HSEsol predicts that NbRu5Ge4 [P4/mmm] has a calculated energy gap of 0.00 eV.

DFT-HSE06 predicts that B$_{7}$N$_{3}$P$_{3}$As [No. 44] (under 12 GPa) has an atomic volume of 8.7 Å³/atom.

DFT-HSE06 gives WOs2Ni [P4/mmm] a mean density of states in a window of roughly ±0.2 eV centred on E$_{F}$ of 0.294 states/eV per atom and a mean carrier speed at the Fermi energy of 8.588 10⁵ m/s.

DFT-r2SCAN predicts that spinel cobalt chromite (remark: not the ground state) has an atomic volume of 10.4 Å³/atom. As measured, it has a volume of 10.34 Å³/atom (diffraction).